First-principles data

Mn(H₂PO₄)₂·4H₂O (P1̄) by r²SCAN+U+rVV10 (remark: without LO-TO splitting) → top zone-centre optical mode 3767 1/cm
scandium sesquiselenide (Sc₂Se₃) (Fddd) by DFT (r2SCAN) (remark: without LO-TO splitting) → top zone-centre optical mode 298 1/cm
AgNi₂F₆ (P4₂/mnm) by r²SCAN+U (remark: has imaginary modes; without LO-TO splitting) → top zone-centre optical mode 511 1/cm
alpha-dicobalt silicate by r²SCAN+U (remark: without LO-TO splitting) → top zone-centre optical mode 952 1/cm; vs experiment: Co2SiO4 (Fd-3m): highest zone-centre phonon 838 cm⁻¹ (Raman)
ThOS (P4/nmm) by DFT (r2SCAN) (remark: without LO-TO splitting) → top zone-centre optical mode 484 1/cm
Cu₂HfSe₃ (C2/m) by DFT (r2SCAN) (remark: without LO-TO splitting) → top zone-centre optical mode 245 1/cm
Dy₅Ni₂Sb (I4/mcm) by DFT (r2SCAN) (remark: without LO-TO splitting) → top zone-centre optical mode 152 1/cm
Ba2TmCu3O6 (P4/mmm) by DFT (r2SCAN) (remark: without LO-TO splitting) → top zone-centre optical mode 630 1/cm
ordered Mg₀.₅Cd₀.₅Se (Pmc2₁) by r²SCAN+rVV10 (remark: without LO-TO splitting) → top zone-centre optical mode 292 1/cm
sphalerite zinc telluride by r²SCAN+rVV10 (remark: without LO-TO splitting) → top zone-centre optical mode 181 1/cm; vs experiment: highest zone-centre phonon 177 cm⁻¹ (zinc blende, single crystal, 300 K, off-resonance Raman)
CuGaCr₄Se₈ (F4̄3m) by DFT (r2SCAN) (remark: without LO-TO splitting) → top zone-centre optical mode 299 1/cm
Sr2CuO3 (Immm) by DFT (r2SCAN) (remark: without LO-TO splitting) → top zone-centre optical mode 528 1/cm